First-principles data

Calculations on HfTiNi2Sn2 [Pmn21] with r2SCAN yield a theoretical Eg of 0.5 eV.
With PBEsol, we obtain for an O_C center (next to 5 Hf and 1 Nb) in tetragonal Hf4NbC5 [I4/mmm] (with 10% oxygen) an a-axis lattice constant of 3.223 Å, a unit-cell parameter c of 22.89 Å, an average nearest-neighbor distance at the 6-coordinate dopant site of 2.318 Å and a relative change in mean atomic volume of -0.464 %.
Calculations on the (100) facet of orthorhombic InGaN2 [Pmn2_1] (film 5.1 angstroms in thickness) with HSE06@PBE yield a theoretical smallest valence-to-conduction band gap at the same k-point of 1.489 eV. In the lab, In0.5Ga0.5N (alloy, wurtzite, P63mc) shows a band gap of 1.75 eV (film, 295 K, optical absorption).
Calculations on orthorhombic HfTiZr2O8 [C222] with SevenNet-0 (machine-learned potential) (remark: doubtful: the cell and its end members may not have kept one structure) yield a formation energy referenced to the I-4m2 phases of HfZrO4 and TiZrO4 of 3.533 meV atom⁻¹.
Calculations on the (001) facet of orthorhombic CoWP [Pnma] (film 6.7 angstroms in thickness) with PET-OMat-S (machine-learned potential) yield a surface energy σ of 2.4 J m⁻².
Calculations on a neutral O interstitial in W2S3Se [P3m1] (24-atom cell, from the pure elements) with LDA (remark: doubtful: it includes the strain energy of another functional's geometry) yield an E_form of -0.1 eV.
With LAK, we obtain for Au3AsS3 [R3c] a reciprocal of the direction-averaged inverse hole effective mass of 0.858 m₀.
Calculations on B1 zinc oxide with TPSS yield a theoretical Eg of 0.9 eV. Experiment gives ZnO (wurtzite, P63mc) a band gap of 3.37 eV (bulk).
With PBEsol, we obtain for the (110) facet of tetragonal lithium nitride hydride [I4_1/a] (film 8.5 angstroms in thickness) an electron affinity χ of 1.6 eV.
With WC, we obtain for the (110) surface of rock-salt CrN [Fm-3m] (4.3 Å film) (remark: not the ground state) a total magnetic moment per atom of 1.1 μB per atom.
Calculations on the (100) facet of chalcostibite copper antimony disulfide [Pnma] (film 15.0 angstroms in thickness) with r2SCAN yield an E_vac − E_VBM of 5.1 eV. Measurements on CuSbS2 (Pnma) find an ionisation energy of 4.98 eV (XPS).
With MS2, we obtain for TaVP2O10 [Cm] (remark: doubtful) an electron effective mass of 4.00 m₀.
Calculations on a (101) film of TiH2 (about 8 Å thick) with LDA yield a WF of 4.4 eV.
With LDA, we obtain for the (0001) facet of trigonal Au2Cu [P-3m1] (film 6.7 angstroms in thickness) a WF of 5.3 eV.
Calculations on Sb substituting for W in delta-WN [P-6m2] (25% Sb) with LDA yield a near-Fermi-level density of states (DOS, window half-width ≈ 0.4 eV) of 0.357 states/eV per atom.
With LDA, we obtain for an Al_Ge center in trigonal tantalum digermanide [P3_212] (1 out of 18) (remark: doubtful: it includes the strain energy of another functional's geometry) a ΔE_sub of -0.2 eV.
Calculations on C substituting for N (site 2 of 2) in AlSc2N3 [Immm] (16.7% C) with PBE (remark: doubtful) yield a cell spin magnetic moment of 0.175 Bohr magnetons and a largest atomic spin magnetic moment of 0.044 Bohr magnetons.
Calculations on the (10-10) surface of ZrN [P63/mmc] (11.0 Å film) with PBEsol yield a near-Fermi-level density of states (DOS, window half-width ≈ 0.2 eV) of 0.372 states/eV per atom.
With LAK, we obtain for the (10-10) surface of MgLiP [P-62m] (11.3 Å film) a theoretical Eg of 1.2 eV. Experimentally, bulk MgLiP (cubic MgAgAs type (C1b, half-Heusler), F-43m) has a band gap of 2.3 eV (powder, 300 K, UV-Vis diffuse reflectance).
Calculations on a sheet of ScSbTe3 with PBEsol (remark: doubtful) yield an E_vac − E_VBM of 4.5 eV.
Calculations on the (100) facet of ThCr2Si2-type BaPd2As2 [I4/mmm] (film 8.9 angstroms in thickness) with LDA+SOC yield a WF of 4.0 eV.
With r2SCAN, we obtain for the (010) facet of monoclinic InGa3AsPSb2 [Cm] (film 8.4 angstroms in thickness) a theoretical smallest valence-to-conduction band gap at the same k-point of 1.508 eV.
Calculations on rhombohedral MgZnGe2O6 [R3] with PBE+D3(BJ) yield a reciprocal of the direction-averaged inverse hole effective mass of 2.220 m₀.
With PBE, we obtain for the (0001) surface of MoPb2 [P6222] (15.1 Å film) a WF of 4.0 eV.